DFT results

R-Nb2O5 (-2% uniaxial strain along [010]) was studied in PBEsol, where its total energy per atom referenced to zero strain equals 3.989 meV/atom and its uniaxial stress (+ tensile, − compressive) equals -4.493 GPa. Within HSE06, AlZn2SbSO5 (P1, triclinic) (on the lattice of ScZn2SbSO5) is found to have a calculated band gap of 1.7 eV. Within rMS-RPBEl, CuIn4P4Se (R3m, rhombohedral) (remark: doubtful: it includes the strain energy of another functional's geometry) is found to have a ΔH_f of -0.1 eV atom⁻¹. Within PBEsol, ordered BeCd0.5Hg0.5Se2 (I-4, tetragonal) (remark: without LO-TO splitting) is found to have a maximum zone-center phonon frequency (no LO-TO splitting) of 500 1/cm. Within PBEsol, IrRhAgGa (F-43m, cubic) is found to have a mean density of states in a window of roughly ±0.2 eV centred on E_F of 1.011 states/eV per atom, a mean magnitude of the group velocity on the Fermi surface of 3.547 10⁵ m/s, an arithmetic mean of the Voigt and Reuss shear moduli of 51.77 GPa, a Young's modulus (Voigt–Reuss–Hill average) of 143.9 GPa, an elastic tensor component C11 of 250.4 GPa and an elastic tensor component C12 of 201.4 GPa. Within PBEsol, In3GaAsBi3 (R3m, rhombohedral) is found to have an elastic tensor component C44 of 14.92 GPa, a VRH Poisson's ratio of 0.331, an isotropic aggregate V_P of 2.980 km s⁻¹, a shear sound speed (polycrystalline) of 1.496 km s⁻¹ and an elastic Debye temperature θ_D of 154.5 K. Within HSE06, NiAs-type PtSn (+0.75% biaxial strain in the (0001) plane) (remark: without LO-TO splitting) is found to have a maximum zone-center phonon frequency (no LO-TO splitting) of 195 1/cm. Within HSE06, VW3CN3 (Pmm2, orthorhombic) is found to have a mean density of states in a window of roughly ±0.2 eV centred on E_F of 0.350 states/eV per atom. YCo2Ge2 (I4/mmm) (+3% biaxial strain in the (001) plane) was studied in HSE06, where its V/N equals 16 Å^3/atom. Within HISS+SOC, CdSrBiAsO6 (R3, rhombohedral) is found to have a calculated minimum direct energy gap of 4.131 eV. NbRhCu4 (F-43m, cubic) (at 6 GPa) was studied in PET-MAD-S 1.6 (machine-learned potential) (remark: without LO-TO splitting), where its maximum zone-center phonon frequency (no LO-TO splitting) equals 414 1/cm. wurtzite CdSe (-1% biaxial strain in the (0001) plane) was studied in PET-OMat-S (machine-learned potential), where its V/N equals 30 Å^3/atom. In the lab, unstrained CdSe (P63mc) shows a volume of 28.05 Å³/atom (diffraction). Within r²SCAN, V6Sn2O (P-3m1, trigonal) is found to have a ΔH_f of -0.6 eV atom⁻¹. ordered Sc0.2Al0.8N (I-4m2, tetragonal) was studied in MACE-MPA-0 (machine-learned potential) (remark: without LO-TO splitting), where its maximum zone-center phonon frequency (no LO-TO splitting) equals 814 1/cm. CsRb2NaF4 (Imm2) was studied in HSE06 (remark: without LO-TO splitting), where its maximum zone-center phonon frequency (no LO-TO splitting) equals 305 1/cm. Within PET-MAD-S 1.6 (machine-learned potential), In5GaAs3P3 (P3m1) is found to have a ΔH_f of -0.4 eV atom⁻¹. LuPd2Ga2 (I4/mmm, tetragonal) was studied in PBEsol, where its c-axis resistivity–mean free path product equals 12.13 10⁻¹⁶ Ω m². CaB2TiO6 (R-3c, rhombohedral) was studied in r2SCAN+rVV10, where its direction-averaged hole mass m_h (harmonic mean) equals 2.121 mₑ. Ag4BC (P4/mmm, tetragonal) was studied in LDA (remark: doubtful: it includes the strain energy of another functional's geometry), where its energy relative to the composition-weighted average of Ag2B and Ag2C in their Fm-3m forms equals -4.510 meV/atom. Within r2SCAN+SOC, LaPdSb (F-43m, cubic) is found to have a calculated minimum direct energy gap of 0.927 eV. Within HSE06+D3, LiYCl4 (C2/m) (+1% uniaxial strain along [010]) is found to have a frequency of the lowest Γ-point optical mode (negative values denote imaginary frequencies) of 69.71 1/cm. ordered Ga0.25Al0.75P0.75As0.25 (Pmm2, orthorhombic) was studied in HSEsol, where its calculated minimum direct energy gap equals 2.126 eV. Within GW (G₀W₀@r2SCAN), ordered Ba0.5Sr2.5SiO5 (Fmm2, orthorhombic) is found to have a calculated minimum direct energy gap of 5.658 eV. MgCdHgS3 (Cm, monoclinic) was studied in r2SCAN-L (remark: doubtful: it includes the strain energy of another functional's geometry), where its ΔH_f equals -0.8 eV atom⁻¹. Within MGGAC, NiCrF6 (R-3, rhombohedral) is found to have a maximum local spin moment of 1.924 Bohr magnetons. Within PBEsol, ordered Cd0.6Zn0.4Te (Imm2, orthorhombic) (remark: without LO-TO splitting) is found to have a maximum zone-center phonon frequency (no LO-TO splitting) of 180 1/cm. MgYZn4 (Immm, orthorhombic) was studied in r²SCAN (remark: without LO-TO splitting), where its maximum zone-center phonon frequency (no LO-TO splitting) equals 230 1/cm. WSTe (P-3m1, trigonal) (+2.4% biaxial strain in the (0001) plane, other dimensions held) was studied in rev-vdW-DF2, where its total energy per atom referenced to zero strain equals 14.73 meV/atom and its mean in-plane normal stress in the tension-positive convention equals 4.644 GPa. YScAl2O6 (R-3) was studied in mBEEF, where its V/N equals 12 Å^3/atom. Within DD-PBE0, CdAt3 (C2, monoclinic) is found to have a calculated minimum direct energy gap of 2.522 eV. Rb2CdF6 (Fm-3m, cubic) was studied in PET-MAD-S 1.6 (machine-learned potential), where its ΔH_f equals -2.1 eV atom⁻¹. NaLi2Se8S (Imm2, orthorhombic) was studied in PBEsol+D3(BJ) (remark: doubtful: it includes the strain energy of another functional's geometry), where its energy relative to the composition-weighted average of NaLi2Se9 and NaLi2S9 in their Imm2 forms equals 16.56 meV/atom.